Compound & Space group & Case & Functional & Remark & Result & experiment \\
\hline
ordered AuTe0.5S0.5 & Cm, no. 8 & - & HISS & - & HISS-predicted energy gap 0.29 eV; offset of the lowest direct gap above the band gap calculated with HISS 1.46 eV & - \\
TiW3 & Immm, no. 71 & - & r2SCAN & - & intermediate-to-maximum principal plasma frequency ratio 0.96; flat-surface solar absorptance 37 %; light transmittance τv of a layer of thickness 10 nm under daylight illumination 18 %; LSPR quality factor −ε′/ε″ (λ = 633 nm) 0.08; reflectance at 633 nm 59 %; polarised reflectance contrast ΔR at 633 nm 3 points & - \\
Sr2Cu(PO4)2 & C2/m, no. 12 & - & r2SCAN+U & - & computed Kane energy parameter of the lowest vertical band-to-band transition 0.15 eV; computed absorption onset relative to the band gap 0.07 eV; optical birefringence at 589 nm 0.168; refractive index at a wavelength of 589 nm 1.78 & - \\
Hg2In2Te & R-3m & - & r2SCAN+rVV10 & - & V/N 28.1 Å³ per atom & - \\
AlSiP3 & Pnma & - & r2SCANh & - & V/N 17.7 Å³ per atom & volume = 17.61 Å³/atom (diffraction) \\
Ge2MoO5 & P21/c & - & r2SCAN+rVV10 & - & density ρ 4.24 g/cc; energy relative to competing phases 220 meV/atom; cohesive energy (E_coh) 5.20 eV atom⁻¹ & - \\
Sr2CuGa & R3m & - & PBEsol & - & ρel-ph (T = 300 K, lowest-resistivity direction) 45.43 μΩ cm; resistivity anisotropy ρ_max/ρ_min 1.00; phonon contribution to the electrical resistivity at 77 K (Ziman formula) 9.28 μΩ cm; phonon-limited (1/ρ)(dρ/dT) at T = 300 K 0.346 % per K; τ_Drude(300 K) 11.6 fs; plasma frequency (PBEsol) 3.04 eV & - \\
lanthanum(III) tungstate & C2/c, no. 15 & - & HSE06 & - & V/N 15.3 Å³ per atom & - \\
ZrGeSi & P-6m2, no. 187 & - & r2SCAN & - & V/N 17.8 Å³ per atom & - \\
MgMo2O4 & Fd-3m & - & r2SCAN+U & - & Λ50 (r2SCAN+U phonon BTE, 300 K) 186.9 nm; four-phonon contribution to the total scattering rate of heat-carrying phonons at 300 K (BTE, r2SCAN+U) 18.9 %; κL/κL,bulk for 50 nm grains at 300 K (r2SCAN+U) 30.3 % & - \\
Fe8Al2Si & C2/m, no. 12 & - & r2SCAN & - & magnetic moment 1.79 μB/atom & - \\
V3W & Fm-3m, no. 225 & - & r2SCAN & - & density ρ 9.98 g/cc; energy relative to competing phases 1 meV/atom; cohesive energy (E_coh) 5.54 eV atom⁻¹; DOS at the Fermi level 1.20 per eV per atom & - \\
Hf2TiN & P63/mmc & (10-10) surface & r2SCAN & - & surface energy γ 1.90 J m⁻² & - \\
CuGeAsS & R3m, no. 160 & - & r2SCAN & - & magnetic moment 0.00 μB/atom & - \\
Y3As2Se & Immm & - & anisotropic Eliashberg theory in r2SCAN & - & anisotropic Eliashberg Tc (r2SCAN) 0.0 K & - \\
C15 TiCr2 (100) surface & - & no spin & r2SCAN & - & surface energy γ 3.26 J m⁻² & - \\
La4N3F (110) surface & Cmmm, no. 65 & - & r2SCAN & - & surface energy γ 1.04 J m⁻² & - \\
Ga2VO4 & Imma, no. 74 & - & Boltzmann equation in r2SCAN+U & without scattering by electrons or spins & κ_lat anisotropy ratio (max/min) at 300 K from BTE calculations using r2SCAN with a Hubbard U correction 1.12; κ_lat along the lowest-conductivity axis (T = 300 K, BTE, r²SCAN+U) 22.90 W/(m·K); r2SCAN+U BTE lattice thermal conductivity κ_lat at 300 K, averaged over x, y and z 23.83 W/(m·K) & - \\
yttrium orthoborate & Cmcm, no. 63 & - & r2SCAN & - & enthalpy of formation -3.37 eV atom⁻¹ & - \\
La2Sc2O (01-12) surface & P-3m1, no. 164 & - & r2SCAN & - & work function φ 2.95 eV & - \\
RaCuCdF7 & P21/c, no. 14 & temperature: 300, mass of: Ra, mass: 137.3 & Boltzmann equation in r2SCAN+U, with Ra's mass set to 137.3 & without scattering by spins & b-axis lattice thermal conductivity κl at T = 300 K from Boltzmann transport theory in r2SCAN+U, with one element assigned a different mass 0.97 W/(m·K); κph ∥ c (300 K, phonon BTE, r2SCAN+U, mass of one atomic species changed) 0.88 W/(m·K) & - \\
Tl2MoF5 (100) surface & C2/c, no. 15 & - & r2SCAN+U & - & surface energy γ 0.18 J m⁻² & - \\
In4BiP3 & Amm2 & (010) surface & r2SCAN+rVV10 & - & surface energy γ 0.66 J m⁻² & - \\
CuInSeS & I212121 & - & Boltzmann equation in r2SCAN & - & off-diagonal share of κ_lat at 300 K with the r2SCAN meta-GGA 1.69 %; r2SCAN Boltzmann-transport lattice thermal conductivity anisotropy (highest/lowest direction) at 300 K 1.06; worst-direction phonon thermal conductivity kph at 300 K (Boltzmann transport, r2SCAN) 6.12 W/(m·K); mean relative phonon linewidth at 300 K (r2SCAN) 2.9 %; orientation-averaged phonon thermal conductivity at 300 K from r²SCAN Boltzmann transport calculations 6.32 W/(m·K) & - \\
Ca2AgSi3 & Fmmm, no. 69 & - & r2SCAN & - & ρel-ph (T = 300 K, lowest-resistivity direction) 31.10 μΩ cm & - \\
V4C3 & Cmmm & - & PBEsol & - & electron-phonon resistivity at 300 K 24.6 μΩ cm & - \\
K2AlF5 & P4/mmm & (100) surface & r2SCAN+rVV10 & - & ionization potential (IP) 6.08 eV & - \\
BaCuAs & P63/mmc, no. 194 & - & r2SCAN, from the Fermi surface & - & mean plasma energy ħω_p 0.83 eV & - \\
Ag5Cr2F12 & C2/m, no. 12 & - & r2SCAN & - & site magnetic moment (max.) 2.36 Bohr magnetons; magnetization 0.00 T; energy gain of the FM state over the most stable alternative spin configuration -5 meV per magnetic atom & - \\
gallium(III) phosphate & I-4, no. 82 & - & HSE06 & - & computed minimum direct band gap 7.07 eV; bandgap calculated with spin–orbit coupling (SOC) 6.79 eV & GaPO4 (P3121): band gap = 7.1 eV \\
Sc3Mg2Pd3 & P63/mcm, no. 193 & - & anisotropic Eliashberg theory in PBEsol & - & superconducting critical temperature Tc (anisotropic Migdal–Eliashberg) 1.6 K & - \\
Y4Al2O9 & P21/c & - & r2SCAN, of the electrons alone, at long wavelengths & - & linear birefringence 0.031; real part of the refractive index 1.852 & Y4Al2O9 (phase not stated): refractive index = 1.76 (sputtered film, middle of transparent range) \\